Computed values

[GGA-PBEsol] Cs2KNiF6 (Fm-3m), (110) surface, 9.4 Å film (remark: doubtful: the cell isn't fully relaxed): theoretical band gap = 0.03 eV
[r²SCAN] Ni2Co3 (R-3m, no. 166): E_f = -0.01 eV/atom
[GGA-PBEsol] NiCoMn6P8 (Cm, no. 8): DOS near EF (about ±0.4 eV) = 0.640 states/eV per atom, mixing enthalpy with respect to Pm Mn3NiP4 and Pm Mn3CoP4 = -2.712 meV/atom
[r²SCAN] IrLaCa2Sr (P2/m, no. 10): cell parameter a = 5.518 Å, cell parameter along the b axis = 5.791 Å, c = 5.795 Å
[optPBE-vdW] VNICl3, sulfur at the chlorine position (site 3 of 3) in a sheet, 5.56% S substitution (remark: doubtful): electron affinity (EA) = 6.28 eV
[r2SCAN+SOC] Y6CaSe8 (Fm-3m, no. 225), neutral selenium vacancy (6-fold site), supercell of 60 atoms (remark: doubtful): DOS near EF (about ±0.4 eV) = 0.348 states/eV per atom
[HSE] CsClF (I4/mmm), (110) surface, 9.0 Å film: electron affinity (EA) = 2.22 eV
[GGA-PBEsol] Ni2PdIrSi2 (P4mm, no. 99), neutral palladium-on-nickel antisite, supercell of 24 atoms: DOS near EF (about ±0.4 eV) = 0.383 states/eV per atom
[GGA-PBEsol] monoclinic Cu2SiS3 (Cc, no. 9): E_f = -0.50 eV/atom
[HISS+SOC] LaVO4 (I41/a), (001) surface, 8.9 Å film: theoretical band gap = 5.28 eV [experiment: bulk LaVO4 (monoclinic monazite, P21/c): band gap = 3.5 eV (powder)]
[SG4] W2VGeSi5(0 1 0) surface (Fmm2, no. 42), slab thickness = 20.4 Å: DOS near EF (about ±0.2 eV) = 0.459 states/eV per atom
[r²SCAN] Au5Ti3 (P4/mmm, no. 123), niobium at the titanium position (next to 10 Au), 8.33% Nb substitution: DOS near EF (about ±0.4 eV) = 0.618 states/eV per atom, spin polarization near the Fermi level = 27.43 %, total magnetization of the cell = 9.421 Bohr magnetons, highest spin moment of any atom = 0.755 Bohr magnetons